First-principles data

- willemite-II silicon nitride (I4̄3d), -1% (111) biaxial strain: DFT-PBE mean in-plane stress, positive in tension -6.135 GPa
- α-sodium disulfide, +0.8% (0001) biaxial strain: PET-OMAD-S+D3(BJ) (machine-learned potential) volume 21.1 Å³ per atom [measured: unstrained NaS (R-3m): volume = 26.23 Å³/atom (diffraction)]
- CuScW2O8 (P2): MACE-MPA-0 (machine-learned potential) (remark: without LO-TO splitting) top optical phonon 803 cm⁻¹
- Cd4ZnO5 (R-3m): PET-OMAD-S (machine-learned potential) volume 12.3 Å³ per atom
- RuCu₂Al intermetallic (P4/mmm): MACE-MPA-0 (machine-learned potential) volume 12.9 Å³ per atom
- FeAg intermetallic (R3̄m), +0.8% (101̄0) biaxial strain: DFT-PBE density of states within about 0.2 eV of the Fermi level 0.914 states/eV per atom, mean Fermi velocity 3.830 10⁵ m/s, spin polarisation near the Fermi level -67.80 %, largest spin moment on one atom 2.838 μB, energy relative to the unstrained cell 1.083 meV/atom, mean in-plane stress, positive in tension 1.444 GPa
- WNb₃C₂N₂ (Pm): DFT-PBE (remark: doubtful: it includes the strain energy of another functional's geometry) energy of formation -0.65 eV per atom
- calcium lead fluoride (CaPbF₄) (R3̄m), -2% (0001) biaxial strain: PET-MAD-S 1.6 (machine-learned potential) volume 15.1 Å³ per atom
- Mn2AsPS6, sheet: DFT (LDA) largest spin moment on one atom 3.556 μB
- zirconium tantalum carbide (ZrTa₇C₈) (P2/m), at a pressure of 7.5 GPa: DFT-PBEsol density of states within about 0.4 eV of the Fermi level 0.305 states/eV per atom
- In₂PSb (R3m), +0.8% (112̄0) biaxial strain: DFT-PBEsol density of states within about 0.2 eV of the Fermi level 0.054 states/eV per atom, energy relative to the unstrained cell 1.133 meV/atom, mean in-plane stress, positive in tension 0.767 GPa
- CsCl-type CoSi (Pm-3m): DFT-PBEsol density of states within about 0.2 eV of the Fermi level 0.887 states/eV per atom, spin polarisation near the Fermi level -53.62 %, largest spin moment on one atom 0.481 μB, energy relative to the P213 structure 204.9 meV/atom
- PtRhCu₂ intermetallic (R3m): DFT-PBE density of states within about 0.2 eV of the Fermi level 1.054 states/eV per atom, mean Fermi velocity 3.401 10⁵ m/s
- barium titanium oxide (Ba₄Ti₃O₁₀) (Cmce), uniaxial ε_[010] = +2.4%, ε⊥ = 0: rigid-ion Morse (force field) (remark: doubtful) energy relative to the unstrained cell 6.112 meV/atom, uniaxial stress, positive in tension 5.666 GPa
- Rb₂Cs₂PBr (R3̄m), cell parameters taken from Rb₂Cs₂PCl: DFT-r2SCAN computed band gap 0.22 eV
- Zr2TiO6 (P-3m1), at 12 GPa: DFT-PBE computed smallest direct gap 2.123 eV